crystal & space group & system & functional & remark & result & experiment \\
\hline
NiCl$_2$ & P6$_3$mc & - & TASK & doubtful & hole effective mass m$_h$* harmonically averaged over directions 1.289 m_0 & - \\
GeSi$_3$C$_3$Sn & P3m1 & point defect $\mathrm{Si_{Ge}}^{0}$ (site 1 of 2), 48-atom supercell, elemental reference states & BEEF-vdW & doubtful: it includes the strain energy of another functional's geometry & E$_f$ -0.46 eV & - \\
Ti$_2$InN & R3m & (11-20) surface plane, 9.1 Å thick film & r2SCAN+SOC & doubtful: it includes the strain energy of another functional's geometry & γ$_{surf}$ 1.86 J/m² & - \\
Fe$_2$CoSnN & P4/mmm & - & DFT-PBEsol & - & DOS near E$_F$ (about ±0.4 eV) 0.910 states/eV per atom; spin polarization near the Fermi level -16.97 %; largest local spin magnetic moment μ$_{spin}$ 1.410 μB & - \\
MgTi$_5$N$_6$ & C2/m & point defect $\mathrm{W_{Ti}}$ (site 3 of 3), 1-in-15 replacement & DFT (r2SCAN) & - & substitutional energy 3.44 eV & - \\
Sr4Mg3Zn2 & C2/m & (110) surface, 12.8 Å film & r2SCAN+rVV10 & - & WF 2.60 eV & - \\
Fe$_4$Co$_3$PtNi$_2$ & Amm2 & - & DFT (r2SCAN) & doubtful: it includes the strain energy of another functional's geometry & heat of formation -0.08 eV atom⁻¹ & - \\
L10 VIr & P4/mmm & point defect $\mathrm{Mo_{V}}$, 1-in-16 replacement & DFT-PBEsol & - & substitutional energy 0.45 eV & - \\
tetradymite-type Sb2SeTe2 & R-3m & P substituting for Te, 1 in 14 & DFT (LDA) & doubtful: the k-points may have missed a band edge, or a crossing of bands & computed width of the largest electronic gap close to E$_F$ 0.270 eV; computed highest occupied to lowest unoccupied eigenvalue gap 0.000 eV & undoped Sb2SeTe2 (R-3m): band gap = 0.34 eV (296 K, optical transmission) \\
InGa3Al4As8 & C2 & - & evGW@r2SCAN & - & computed width of the largest electronic gap close to E$_F$ 1.585 eV; computed highest occupied to lowest unoccupied eigenvalue gap 1.585 eV & - \\
Ca$_2$PbSnO$_6$ & P2$_1$/c & (010) surface plane, 5.8 Å thick film & DFT (r2SCAN) & - & ionization potential (IP) 5.97 eV & - \\
Co$_3$CuAl$_2$ & P4mm & (110) surface plane, 3.9 Å thick film & hybrid DFT (HSE06) & - & computed bandgap 0.00 eV & - \\
AuBiTe & - & (001) film, about 10 Å thick (on the ordered crystal's own axes), with As for the outermost Bi & DFT (LDA) & - & DOS near E$_F$ (about ±0.2 eV) 0.447 states/eV per atom & - \\
Sr$_2$CaAl$_7$ & P-4m2 & - & DFT (r2SCAN) & - & lattice parameter a 4.549 Å; c-axis lattice parameter 11.88 Å; density 2.730 g/cm3; mean nearest-neighbor separation 2.865 Å; mean interatomic distance between calcium and its 8 nearest neighbouring atoms 3.065 Å & - \\
Si5C3 & P3m1 & - & HSEsol & - & DOS near E$_F$ (about ±0.4 eV) 0.167 states/eV per atom & - \\
PdAl & P2$_1$3 & point defect $\mathrm{Na_{Pd}}$, 1-in-16 replacement & DFT (r2SCAN) & doubtful & substitutional energy 2.94 eV & - \\
Ru$_3$Ga & P6$_3$/mmc & - & PET-OMAD-S (machine-learned potential) & doubtful: the cell is unstable against strain in DFT & Voigt–Reuss–Hill shear modulus 80.77 GPa; Young's modulus E in the Hill approximation 220.7 GPa; elastic tensor component C$_{11}$ 380.5 GPa; elastic tensor component C$_{12}$ 234.5 GPa; elastic tensor component C$_{13}$ 205.4 GPa; elastic tensor component C$_{33}$ 416.9 GPa & - \\
φ-AgIn$_2$ & - & point defect $\mathrm{Cu_{Ag}}$, 1-in-8 replacement & r2SCAN+D3(BJ) & - & DOS near E$_F$ (about ±0.4 eV) 0.352 states/eV per atom & - \\
YSc$_2$S$_3$ & P-3m1 & (11-20) surface plane, 5.6 Å thick film & DFT (LDA) & - & DOS near E$_F$ (about ±0.2 eV) 0.653 states/eV per atom & - \\
SrPd$_4$Bi$_2$ & P4$_2$/mnm & - & r2SCAN+SOC & doubtful: it includes the strain energy of another functional's geometry & heat of formation -0.44 eV atom⁻¹ & - \\
Ta$_2$RuNiSn$_2$ & I-42d & - & MACE-MPA-0 (machine-learned potential) & - & elastic tensor component C$_{44}$ 49.43 GPa; ν$_H$ 0.361; longitudinal sound speed in the polycrystalline material 4.819 km/s; aggregate shear-wave velocity V$_S$ 2.247 km/s; Θ$_D$ (elastic) 283.4 K & - \\
Y$_3$ZnGa$_2$ & P-3m1 & (10-10) surface plane, 12.9 Å thick film & PET-MAD-S 1.6 (machine-learned potential) & - & γ$_{surf}$ 1.17 J/m² & - \\
orthorhombic HgO & - & - & hybrid DFT (HSE06) & - & computed width of the largest electronic gap close to E$_F$ 2.385 eV; computed highest occupied to lowest unoccupied eigenvalue gap 2.385 eV & band gap = 1.9 eV (montroydite) \\
Mn6FeCo5 & Immm & (001) surface, 5.9 Å film & PET-OMat-S (machine-learned potential) & - & γ$_{surf}$ 2.41 J/m² & - \\
ScInZnSe$_3$ & P2$_1$/m & (001) surface plane, 9.7 Å thick film & DFT-PBEsol & - & γ$_{surf}$ 0.41 J/m² & - \\
CoNiAg$_{14}$ & Cmmm & - & EAM (force field) & - & aggregate shear-wave velocity V$_S$ 1.871 km/s; Θ$_D$ (elastic) 246.6 K & - \\
LaPd$_2$Ga & R-3m & point defect $\mathrm{Zn_{Ga}}$, 1-in-8 replacement & hybrid DFT (HSE06) & - & DOS near E$_F$ (about ±0.4 eV) 0.427 states/eV per atom & - \\
BaFeAl$_3$ & Pm-3m & point defect $\mathrm{Cu_{Fe}}$, 1-in-7 replacement & hybrid DFT (HSE06) & doubtful: it includes the strain energy of another functional's geometry & substitutional energy 0.36 eV & - \\
Au$_4$Ag$_3$Sn$_2$ & C2/m & - & r2SCAN+D3(BJ) & - & computed bandgap 0.00 eV & - \\
RhCo$_2$Al$_4$ & R-3m & point defect $\mathrm{v_{Co}}^{0}$, simulation box of 28 atoms & r2SCAN+rVV10 & - & DOS near E$_F$ (about ±0.4 eV) 0.472 states/eV per atom & - \\
Cr$_3$Pt$_2$Au$_3$ & Cmmm & - & DFT (LDA) & not the ground state & computed bandgap 0.00 eV & - \\
YTi$_2$Al$_4$ & I4/mmm & (100) surface plane, 10.3 Å thick film & DFT-PBEsol & - & WF 4.42 eV & - \\